We ran PBEsol+DMFT on a (0001)-oriented film of Rh₂Ni₃ (slab thickness ca. 10 Å, Miller indices {111} referred to the underlying cubic lattice) and found that its calculated electronic band gap is 0.00 eV.
We ran HSE12 on a (010)-oriented film of Au₆Ag₅Sn (t_film ≈ 9 Å, surface ∥ parent {11-20}_hex) and found that its calculated electronic band gap is 0.00 eV.
We ran HSE on a (112̄0)-oriented CaZnSbH surface (space group #160) (film 4.3 angstroms in thickness) and found that its calculated electronic band gap is 2.39 eV.
We ran sX-LDA on a (100)-oriented film of InAl₂P₂As (slab thickness of about 8 Å, indexed in the ordered cell, As atoms nearest the surface replaced with Sb) and found that its calculated electronic band gap is 0.95 eV.
When the (100) surface of GaAl4N2P3 (space group I-4m2) (7.2 Å film) is calculated with r²SCAN, the calculated electronic band gap is 0.86 eV.
We ran MS2 on Ti2Mn2VFeAl2 (space group P-4m2) and found that its calculated electronic band gap is 0.00 eV.
When CoAgSb2 (space group P-3m1) is calculated with HSE12, the calculated electronic band gap is 0.00 eV.
We ran vdW-DF3-opt2 on a (100)-oriented BaAu₂GaGe surface (space group #129) (film 9.2 angstroms in thickness) and found that its calculated electronic band gap is 0.00 eV.
When a (010)-oriented VNbO₄ surface (space group #60) (film 11.5 angstroms in thickness) is calculated with HSE, the calculated electronic band gap is 1.63 eV.
We ran vdW-DF-C09 on a (100)-oriented Ni₃In surface (space group #139) (film 7.5 angstroms in thickness) and found that its calculated electronic band gap is 0.00 eV. Measurements on bulk Ni3In (P63/mmc) find a band gap of 0 eV (a metal, no gap).
We ran HSE on a (101̄0)-oriented AuRhO₂ surface (space group #194) (film 13.3 angstroms in thickness) and found that its calculated electronic band gap is 1.00 eV.
When BaIrAs₂ (space group #63) is calculated with r2SCAN+D3(BJ), the calculated electronic band gap is 0.00 eV.